First-principles data

When Mn2CoCuSe4 (I-4, No. 82) is calculated with r²SCAN, the max. atomic moment is 4.13 μ_B, the volume magnetization μ_0M is 0.39 T, the modulus of the electron spin polarization P(E_F) is 100 % and the FM stabilisation energy against the most favourable competing order is -80 meV per magnetic atom.
We ran r2SCAN+D4 on BiAu3S3 (R3c) and found that its V/N is 23 Å³/atom.
We ran r²SCAN on In5Au8Ag2Gd5 (I4/mmm, No. 139) and found that its B_0 is 94 GPa.
When CrLi3F6 (P-4n2, No. 118) is calculated with r2SCAN+U, the V/N is 10 Å³/atom.
We ran r2SCAN+rVV10 on NiRbIO6 (P312, No. 149) and found that its ρ is 4.52 g/cc, its ΔE vs. competing phases is 7 meV/atom and its cohesive energy is 3.61 eV atom⁻¹.
When Sc2MgK2S5 (R3m, No. 160) is calculated with HSE06, the calculated bandgap energy is 2.2 eV.
We ran r²SCAN on Gd8O5N4H2 (R3m, No. 160) and found that its calculated E_g (direct) is 1.42 eV.
We ran r²SCAN on CrB-type TaB and found that its ΔE_f is -0.9 eV atom⁻¹.
We ran r²SCAN on Zn4AgCa4 (I4/mmm, No. 139) and found that its ρ is 3.93 g/cc, its cohesive energy is 2.14 eV atom⁻¹ and its electronic DOS g(E_F) is 0.511 per eV per atom.
We ran r2SCAN+rVV10 on TlSbO3 (P-31c) and found that its ρ is 7.21 g/cc, its ΔE vs. competing phases is -82 meV/atom and its cohesive energy is 4.17 eV atom⁻¹.
We ran r²SCAN on ZnLi2Ge3 (P3m1, No. 156) and found that its shear modulus is 33 GPa and its Young modulus is 83 GPa.
We ran r2SCAN+U on TcNiO3 (R-3, No. 148) (remark: the magnetic order is undecided) and found that its max. atomic moment is 1.64 μ_B, its volume magnetization μ_0M is 0.00 T and its FM stabilisation energy against the most favourable competing order is -175 meV per magnetic atom.
We ran PBE on Cu2Ni4CrSi (I4/mmm, No. 139) and found that its net magnetic moment μ is 0.5 μ_B/atom.
When Ba2SeI2 (R-3m, No. 166) is calculated with HSE06, the calculated E_g (direct) is 3.96 eV.
When NaInTe2 (R-3m) is calculated with HSE06, the calculated bandgap energy is 0.5 eV.
When CuI (F-43m) is measured, the volume is 29.08 Å³/atom (diffraction). When CuI (Pm, No. 6) is calculated with vdW-DF-cx, the V/N is 26 Å³/atom.
When KGeI3 (P2_1/m, No. 11) is calculated with r2SCAN+rVV10, the V/N is 39 Å³/atom.
Experimentally, VLiO2 (R-3m) has a density of 4.4 g/cm³. We ran r²SCAN on layered VLiO2 (R-3m, No. 166) and found that its ρ is 4.25 g/cc, its ΔE vs. competing phases is 32 meV/atom and its cohesive energy is 5.53 eV atom⁻¹.
We ran HSE06 on MoWSi4N8 (P-6m2, No. 187) and found that its calculated bandgap energy is 2.1 eV.
We ran r²SCAN on Co2GeS4 (P-42m) and found that its ρ is 3.84 g/cc and its cohesive energy is 4.04 eV atom⁻¹.
We ran r2SCAN+rVV10 on LaCoI (P-3m1) and found that its calculated bandgap energy is 0.0 eV.
When Co2MnTaAs2 (Pmn2_1, No. 31) is calculated with PBE, the ΔE_f is -0.3 eV atom⁻¹.
We ran r²SCAN on Rh3Lu3As2 (P-62m, No. 189) and found that its calculated bandgap energy is 0.0 eV.
We ran the RPA on formation and cohesion (on PBEsol's orbitals) on CaRh2Si2 (I4/mmm) and found that its RPA formation energy is -0.92 eV atom⁻¹ and its cohesive energy in the random-phase approximation is 5.13 eV atom⁻¹.